In experiments on InY (Pm-3m), the volume is 27.65 Å³/atom (diffraction). InY (Cmcm) was studied in optB88-vdW, where its volume equals 27.7 Å³ per atom. Within B3LYP, BIMg2N2 (C2/c) is found to have a theoretical smallest direct gap of 5.008 eV, a shear modulus (Hill average) of 36.82 GPa, a Young's modulus (Hill average) of 93.46 GPa, a Poisson's ratio (Hill average) of 0.269, a longitudinal speed of sound in a polycrystal of 5.761 km/s and a transverse speed of sound in a polycrystal of 3.238 km/s. BaSrBiF (P4/nmm) was studied in r2SCAN+D4, where its volume equals 32.7 Å³ per atom. Within optPBE-vdW, VTa2Nb2 (P-1) is found to have a density of states within about 0.4 eV of the Fermi level of 1.477 states/eV per atom. Within GFN1-xTB (tight binding), Ru7Ti (Fm-3m) is found to have a lowest optical phonon at the zone centre (negative if imaginary) of 11.78 cm⁻¹. Sr2ZnPAs (Cmc21) was studied in r2SCAN meta-GGA, where its volume equals 26.3 Å³ per atom. Within r2SCAN meta-GGA, C2HfN2Ti3 (Cmmm) (on the lattice of Ti3NbC2N2) is found to have a density of states within about 0.2 eV of the Fermi level of 0.303 states/eV per atom. Within GFN1-xTB (tight binding), ordered AlP0.75As0.25 (R3m) (-1% biaxial strain in the (0001) plane) is found to have an energy relative to the unstrained cell of 2.054 meV/atom and a mean in-plane stress, positive in tension of -1.562 GPa. AgBr6Ca2Li (R3) (+1.5% uniaxial strain along [1-100]) was studied in PET-OMat-S (machine-learned potential), where its volume equals 29.8 Å³ per atom. Si2Ti3 (P4/mbm) was studied in DFT (PBEsol), where its resistivity from phonons at 300 K (in the basal plane) equals 38.22 μΩ cm, its resistivity from phonons at 300 K (along c) equals 20.50 μΩ cm, its electron-phonon coupling constant λ equals 0.317 and its electrons' mean free path at 300 K equals 4.309 nm. Within MACE-MPA-0 (machine-learned potential), ZrNi6Al (P4/mmm) (+3% biaxial strain in the (110) plane) is found to have a volume of 12.8 Å³ per atom. AsGePZn (R3m) (at 2 GPa) was studied in DFT-LDA, where its density of states within about 0.2 eV of the Fermi level equals 0.075 states/eV per atom.